Simulation summary

Crystal	Space group	System	Method	Remark	Result	observed
HfPt$_{2}$Se$_{5}$Te	Cm	-	evGW@r²SCAN	-	calculated smallest direct gap 1.372 eV	-
Ga$_{5}$Al$_{3}$TeSe$_{7}$	P3m1	-	HSE06+D3(BJ)	-	calculated smallest direct gap 1.489 eV; hole mass (harmonic mean over directions) 0.275 m_e; shear modulus (Hill average) 22.78 GPa; Young's modulus (Hill average) 56.54 GPa; elastic constant C11 103.2 GPa; elastic constant C12 27.54 GPa	-
CdZnSeTe	I2$_{1}$2$_{1}$2$_{1}$	-	DFT (LDA)	-	calculated smallest direct gap 0.437 eV	-
Pb$_{3}$S$_{2}$Se	I4/mmm	under an applied pressure of 1 GPa	DFT-r2SCAN	-	calculated smallest direct gap 0.586 eV	-
Ge2SSe3	Cm	-	MVS	-	calculated smallest direct gap 1.994 eV	-
Ba$_{2}$CdF$_{6}$	Immm	-	PBE0	-	calculated smallest direct gap 7.607 eV	-
Hf3Si4C7	R3m	-	DFT-HSE06	-	calculated smallest direct gap 1.747 eV	-
beta-gallium selenide	-	under an applied pressure of 2 GPa	DSH	-	calculated smallest direct gap 2.248 eV	GaSe (P63/mmc) at ambient pressure: smallest direct gap = 1.97 eV (powder, diffuse reflectance)
CaHOBr	P6$_{3}$mc	in the SrHOBr lattice	DD-PBE0	-	calculated smallest direct gap 6.840 eV	-
ScSb$_{2}$Se$_{2}$S$_{2}$Br	C2/m	+1% uniaxial deformation along [010]	DD-r²SCANH	-	calculated smallest direct gap 2.066 eV	-
H3S2	P1	at 1.5 GPa	rVV10	-	calculated smallest direct gap 3.274 eV	-
LaCuSnS$_{3}$	P2$_{1}$/m	(001)-plane biaxial strain: -2%	r²SCANh	-	calculated smallest direct gap 2.252 eV	-
Zn$_{2}$ScAl$_{3}$O$_{8}$	R-3m	-	SG4	-	calculated smallest direct gap 3.533 eV	-
Li$_{3}$TaO$_{4}$ (lithium orthotantalate)	C2/m	-	rev-vdW-DF2	-	calculated smallest direct gap 2.840 eV	Li3TaO4 (alloy, Fm-3m): smallest direct gap = 4.95 eV (diffuse reflectance)
Sc$_{2}$CaSnO$_{6}$	R3	-	DD-r²SCANH	-	calculated smallest direct gap 6.558 eV	-
ordered Ga$_{0.25}$Al$_{0.75}$N	Amm2	(001)-plane biaxial strain: -1%	HLE17	-	calculated smallest direct gap 3.906 eV	Ga0.25Al0.75N (alloy, wurtzite, P63mc): band gap = 5.25 eV (film, 300 K, deep-UV photoluminescence)
CdI2-type hafnium diselenide	-	-	PBE0	-	calculated smallest direct gap 2.987 eV	smallest direct gap = 2.02 eV (1T, reflectivity)
SrCaNCl	P-3m1	-	PBE0	-	calculated smallest direct gap 3.900 eV	-
GaAl4PAs4	Imm2	at 3 GPa	DFT-HSE06	-	calculated smallest direct gap 2.134 eV	-
Sr$_{3}$PbO$_{4}$	Pm-3m	in the Sr$_{3}$CaO$_{4}$ lattice	DFT-HSE06	-	calculated smallest direct gap 2.035 eV	-
CaZrN$_{2}$	R-3m	under an applied pressure of 4.5 GPa	LC-ωPBE	-	calculated smallest direct gap 7.219 eV	-
CdSnTeO6	P312	on the lattice of CdGeTeO6	DFT-HSE06	-	calculated smallest direct gap 4.375 eV	-
BaAg2SiS2Te2	C2	+2.4% biaxial strain in the (001) plane, other dimensions held	DFT-PBEsol	-	calculated smallest direct gap 0.612 eV	-
BiSb$_{3}$S$_{6}$	Pm	-	PBE0-1/3	-	calculated smallest direct gap 1.968 eV	-
Zn2PN3	Cmc21	+2% uniaxial strain along [100], other dimensions held	DD-RSH-CAM	-	calculated smallest direct gap 5.587 eV	-
Al$_{3}$BP$_{3}$As	Pmm2	-	DD-RSH-CAM	-	calculated smallest direct gap 1.589 eV	-
ordered GaP$_{0.2}$Sb$_{0.8}$	Cm	-	DFT-HSE06	-	calculated smallest direct gap 0.782 eV; hole mass (harmonic mean over directions) 0.104 m_e	-
InGa2BAs4	R3m	-1.6% biaxial strain in the (0001) plane	r²SCAN+D3(BJ)+SOC	doubtful: the gap is so narrow that the bands may be crossed or inverted	calculated smallest direct gap 0.093 eV	-
LiZn$_{2}$GaSe$_{4}$	I-42m	-	DFT-HSE06	-	calculated smallest direct gap 2.723 eV; hole mass (harmonic mean over directions) 0.446 m_e	-
Al$_{2}$BPAs$_{2}$	P3m1	(0001)-plane biaxial strain: +0.5%	DFT-r2SCAN	-	calculated smallest direct gap 0.607 eV	-
SrSn$_{4}$Se$_{5}$	Immm	-	DFT-HSE06	-	calculated smallest direct gap 0.561 eV	-
YVO4	I41/amd	+1.5% uniaxial strain along [001], other dimensions held	HSEsol	-	calculated smallest direct gap 4.322 eV	unstrained YVO4 (I41/amd): band gap = 3.8 eV